Formula  Space group  Case  measured  Method  Result
Al2InGa3P6  Cm, #8  -  -  HSE06  computed band gap 1.25 eV
zirconium disilicide  Cmcm, #63  neutral vacant Zr site, calculated in a cell of 30 atoms  -  rSCAN  density of states within about 0.4 eV of the Fermi level 0.230 states/eV per atom
BaMg4Y  P-6m2, #187  -  -  PBEsol  density 3.140 g/cm³; mean distance to the nearest neighbour 3.229 Å; lattice constant a 6.252 Å; lattice constant c 10.11 Å; mean distance from Ba to its 16 nearest neighbours 3.712 Å
(100)-oriented In2BAs3 surface  Imm2, #44  thickness t = 3.9 Å  -  PBEsol  ionization potential 5.01 eV
Sr3SnTi2O9  Cmmm, #65  -  -  PBE  computed band gap 2.49 eV
WMo3Se4Te4  P3m1, #156  Sb replacing Te (site 2 of 4), site fraction 1/12  -  rVV10  substitution energy 1.00 eV
rhombohedral SbI3  R-3  -  formation enthalpy = -100.4 kJ/mol (298 K)  PBE+D3(BJ)  formation energy -0.67 eV per atom
AlB2-type titanium diboride  -  -  a = 3.028, c = 3.228 Å, density = 4.5 g/cm³ (whisker)  PBE  lattice constant a 3.032 Å; lattice constant c 3.226 Å; density 4.492 g/cm³; mean distance to the nearest neighbour 1.961 Å; mean distance from Ti to its 12 nearest neighbours 2.381 Å